Q: What does PBE+D3(BJ) give for the (112̄0) ordered Sn₀.₅Ge₀.₅ surface (P6₃mc) (H-capped slab of thickness 8.6 Å)?
A: The conduction band minimum below the vacuum level is 3.53 eV.

Q: What does PBEsol give for the (010) surface of Cd3SeTe2 (Imm2) (13.8 Å film)?
A: The conduction band minimum below the vacuum level is 4.37 eV.

Q: What does r2SCAN give for an I(Se) center (site 2 of 3) in a sheet of Mo₂S₅Se₃W₂ (11.1% I substitution) (remark: doubtful)?
A: The conduction band minimum below the vacuum level is 3.72 eV.

Q: What does optB88-vdW give for a sheet of SiSSe (P3m1) (2 layers) (remark: doubtful)?
A: The conduction band minimum below the vacuum level is 5.78 eV.

Task: estimate the r2SCAN result for a 2D sheet of indium monoselenide (R3m) (3-layer slab).
Answer: conduction band minimum below the vacuum level 4.52 eV
Experiment gives InSe (layered, R3m) an electron affinity of 4.45 eV (few layers).

Q: What does r2SCAN give for the (100) AsIn₂N surface (Pmn2₁) (slab thickness = 3.9 Å)?
A: The conduction band minimum below the vacuum level is 3.53 eV.

Task: estimate the HSE06 result for the (101̄0) face of cinnabar (mercuric sulfide) (slab thickness = 8.3 Å).
Answer: conduction band minimum below the vacuum level 4.29 eV

Q: What does PBEsol give for the (100) LaO₈Si₂Ta surface (I4̄m2) (slab thickness = 6.9 Å)?
A: The conduction band minimum below the vacuum level is 4.00 eV.

Q: What does r2SCAN give for the (010) surface of MgZnO2 (C2/m) (4.5 Å film)?
A: The conduction band minimum below the vacuum level is 3.93 eV.

Q: What does PBEsol give for the (112̄0) N₂TaW surface (P3m1) (slab thickness = 6.1 Å)?
A: The conduction band minimum below the vacuum level is 3.92 eV.

Q: What does r²SCAN+rVV10 give for a sheet of SnPtSSe3 (Pm) (1 layer) (remark: doubtful)?
A: The conduction band minimum below the vacuum level is 4.68 eV.

Q: What does PBE give for the (100) surface of BaBiO2Cl (Cmcm) (11.6 Å film)?
A: The conduction band minimum below the vacuum level is 4.34 eV.

Task: estimate the LDA result for the (112̄0) Bi₂O₆Sr surface (P3̄1m) (slab thickness = 8.4 Å).
Answer: conduction band minimum below the vacuum level 6.30 eV

Task: estimate the LAK result for the (110) PbSnTe₂ surface (P4/mmm) (slab thickness = 12.7 Å).
Answer: conduction band minimum below the vacuum level 3.35 eV

Task: estimate the PBE+D3(BJ) result for a 2D sheet of ordered Hf₀.₅Ti₀.₅S₂ (P2/m) (3-layer slab).
Answer: conduction band minimum below the vacuum level 5.74 eV

Q: What does LDA give for the (11-20) surface of Al3BAs4 (R3m) (9.6 Å film)?
A: The conduction band minimum below the vacuum level is 4.73 eV.

Task: estimate the PBE result for the (11-20) surface of KYF4 (R-3m) (8.1 Å film).
Answer: conduction band minimum below the vacuum level 1.25 eV

Task: estimate the PBE0@PBE result for the (100) Br₂F₂LiSb surface (Pmn2₁) (slab thickness = 3.9 Å).
Answer: conduction band minimum below the vacuum level 3.01 eV

Q: What does AM05 give for the (010) Cd₂HgMgSe₄ surface (Cm) (slab thickness = 8.6 Å)?
A: The conduction band minimum below the vacuum level is 4.26 eV.

Q: What does r2SCAN give for the (112̄0) wurtzite magnesia surface (slab thickness = 9.9 Å)?
A: The conduction band minimum below the vacuum level is 2.16 eV.
In experiments on MgO (Fm-3m), the electron affinity is 1 eV.

Q: What does r²SCAN+rVV10 give for a 2D sheet of PtS₂Se₂Sn (Pm) (layer number N = 1) (remark: doubtful)?
A: The conduction band minimum below the vacuum level is 4.65 eV.

Q: What does PBE give for the (112̄0) BaCClHf surface (R3m) (slab thickness = 7.1 Å)?
A: The conduction band minimum below the vacuum level is 1.79 eV.

Task: estimate the PBEsol result for the (001) surface of HfSiO4 (P21/c) (7.5 Å film).
Answer: conduction band minimum below the vacuum level 2.60 eV

Q: What does LDA give for a 2D sheet of PS₃Zn (C2/m) (layer number N = 1)?
A: The conduction band minimum below the vacuum level is 4.13 eV.

Q: What does PBEsol give for the (100) ordered Ge₀.₇₅Si₀.₂₅ surface (P4̄m2) (H-capped slab of thickness 13.9 Å)?
A: The conduction band minimum below the vacuum level is 3.58 eV.

Q: What does PBE give for the (110) surface of GeO2 (C2221) (13.2 Å film)?
A: The conduction band minimum below the vacuum level is 6.16 eV.

Q: What does PBE give for a slab cut parallel to the (010) plane of ordered Mg₀.₂₅Zn₀.₇₅O (t_film ≈ 8 Å, surface ∥ parent {110}_tet)?
A: The conduction band minimum below the vacuum level is 5.81 eV.

Task: estimate the HSEsol result for a 2D sheet of Bi₃SSbSeTe₄ (remark: doubtful).
Answer: conduction band minimum below the vacuum level 4.39 eV

Task: estimate the PBEsol result for the (110) cubic indium(III) nitride surface (slab thickness = 7.0 Å).
Answer: conduction band minimum below the vacuum level 4.71 eV
As measured, InN (P63mc) has an electron affinity of 5.8 eV (approximate).

Q: What does PBEsol give for the (110) beta-silicon carbide surface (H-capped slab of thickness 6.2 Å)?
A: The conduction band minimum below the vacuum level is 2.82 eV.

Q: What does PBEsol give for a Si(Sn)⁰ center (site 1 of 2) in a sheet of ordered Sn₀.₇₅Si₀.₂₅S₂ (24-atom supercell)?
A: The conduction band minimum below the vacuum level is 5.42 eV.

Task: estimate the HSE06 result for the (010) Mg₅O₆Zn surface (Cmmm) (slab thickness = 12.7 Å).
Answer: conduction band minimum below the vacuum level 1.54 eV